Crystal	Symmetry	Case	Functional	Remark	Result	measured
GaB$_{26}$As$_{27}$	F-43m	-	DFT-r2SCAN	-	volume 14 Å³ per atom	-
cubic FrPaS3	Pm-3m, cubic	elements: metals	r²SCAN+rVV10	-	energy of the cheapest swap of two unlike atoms 4.54 eV	-
In$_{14}$AlSb$_3$As$_{12}$	I-4	-	DFT-HSE06	-	volume 29 Å³ per atom	-
Ga$_{15}$RhON$_{15}$	Cm	-	DFT-r2SCAN	-	density 6.17 g/cm³; energy above competing phases 112 meV/atom; cohesive energy 4.42 eV/atom	-
Ag$_8$GeS$_6$	Pna2$_1$	(010) face	DFT-r2SCAN	perhaps lowered by a distortion	surface energy 0.3 J/m²	-
GaSb$_2$SeS$_3$Cl	P2$_1$/m	$\mathrm{V_{Cl}}$ center	the study of a defect (r²SCAN+rVV10, against HSE06's band edges)	-	defect's formation energy in mid-gap, under the growth that favours it 0.16 eV	-
Zr5Ga3	P63/mcm	-	DFT-r2SCAN	-	bulk modulus 113 GPa	-
Ti$_6$Pd$_{16}$Al$_7$ intermetallic	Fm-3m	-	DFT (LDA)	-	net magnetic moment 0.0 μB per atom	-
MnCu$_4$Sn intermetallic	F-43m	-	DFT-r2SCAN	-	net magnetic moment 0.0 μB per atom	-
BaThRh$_2$ intermetallic	Pmmn	-	DFT-r2SCAN	-	formation energy -0.6 eV per atom	-
WAl2	I4/mmm	-	DFT-PBEsol	-	density 8.71 g/cm³; energy above competing phases 206 meV/atom; states at Fermi level 0.84 per eV per atom	-
Pt3AgSn4	P63/mmc	-	BEEF-vdW	-	density 10.93 g/cm³; energy above competing phases 49 meV/atom; states at Fermi level 0.45 per eV per atom	-
Dy$_{15}$SbO$_{24}$	R3	(11-20) face	DFT-r2SCAN	-	surface energy 1.1 J/m²	-
AgCd$_2$GaSe$_2$S$_2$	Cm	-	DFT-HSE06	-	computed least direct gap 0.98 eV; computed band gap with spin-orbit coupling 0.96 eV	-
NaAcCrTcO$_6$	Cm	double counting: following, kelvin: 600	r²SCAN+DMFT at 600 K	-	magnetic ions' share of the states at the poorer edge of the gap by DMFT, taken as 0 if there is no gap or a wide band sets it 0.00 %	-
Ag$_2$CuPO$_4$	P1	-	DFT-r2SCAN	-	shear modulus 22 GPa; Young's modulus 60 GPa	-
BaSrOCl2	C2/m	-	an estimate of Ce³⁺'s light (r²SCAN+U ΔSCF and a learned potential's force constants, scaled to measurement)	-	estimated energy of Ce³⁺'s 5d-4f emission 2.58 eV	-
Pd$_2$Be intermetallic	I4/mmm	-	DFT-r2SCAN	-	net magnetic moment 0.0 μB per atom	-
lithium titanium vanadium fluoride (LiTiV$_2$F$_{15}$)	R3c	scheme: MBD-FI, parts: layers	HSE06+TS (on r²SCAN+U+rVV10's structures)	unreliable with an alkali metal	exfoliation energy in HSE06+TS 17.9 meV/Å²	-
GaCr(BO$_3$)$_2$	R-3	-	DFT-r2SCAN	-	volume 9 Å³ per atom	-
CsLiMg2O3	Ama2	-	DFT-r2SCAN	-	computed least direct gap 3.78 eV	-
Ni$_{12}$GeSb$_3$	P4/mmm	-	DFT-r2SCAN	-	density 9.73 g/cm³; energy above competing phases 51 meV/atom; cohesive energy 4.31 eV/atom; states at Fermi level 0.68 per eV per atom	-
GaZrCl	P4/nmm	(001) surface	DFT-r2SCAN	-	work function 3.0 eV	-
SrAg$_2$SiS$_4$	I222	-	r²SCAN+rVV10	-	density 4.43 g/cm³; energy above competing phases -15 meV/atom; cohesive energy 4.19 eV/atom	SrAg2SiS4 (tetragonal, I-42m): density 4.379 g/cm³ (X-ray density)
β-Y2Si2O7	C2/m	-	r²SCAN+rVV10	-	elongation of the equilibrium shape 1.1; flatness of the equilibrium shape 1.1; share of the equilibrium shape on its main form of face 37 %; mean surface energy of the equilibrium shape 1.39 J/m²; formation energy of a 5 nm particle -3.404 eV per atom; sphericity of the equilibrium shape 0.92	-
silver tantalum fluoride (AgTa$_2$F$_{12}$)	P-1	-	r²SCAN+D4	-	formation energy -3.1 eV per atom	-
Hf$_2$Si$_2$SbAs	Pmma	-	DFT-r2SCAN	-	formation energy -0.6 eV per atom	-
Ta$_{12}$Nb$_4$GeS$_3$	P4mm	-	a learned potential, on a structure that the potential relaxed and DFT didn't	-	volume by a learned potential, on a structure that it relaxed and DFT didn't 17.36 Å³ per atom; formation energy by a learned potential, on a structure that it relaxed and DFT didn't -0.362 eV per atom; energy above rivals by a learned potential, on a structure that it relaxed and DFT didn't 74 meV per atom	-
lanthanum titanium vanadium oxide (La$_2$TiVO$_6$)	P2$_1$/c	-	DFT-r2SCAN	-	formation energy -3.4 eV per atom	-
lithium iron(III) oxide	P6$_3$mc	-	DFT-HSE06	-	computed least direct gap 3.79 eV; density 4.01 g/cm³; energy above competing phases 55 meV/atom	LiFeO2 (cubic, Fm-3m): density 4.368 g/cm³ (single crystal)
Li2GeO3	C2/c	compare: mixture	DFT (LDA)	-	volume in LDA 8.09 Å³ per atom; formation energy in LDA -2.281 eV per atom	Li2GeO3 (Cmc21): volume 10.66 Å³/atom (diffraction)
yttrium hafnium germanide (Y$_2$Hf$_3$Ge$_4$)	Pnma	-	DFT-r2SCAN	-	net magnetic moment 0.1 μB per atom	-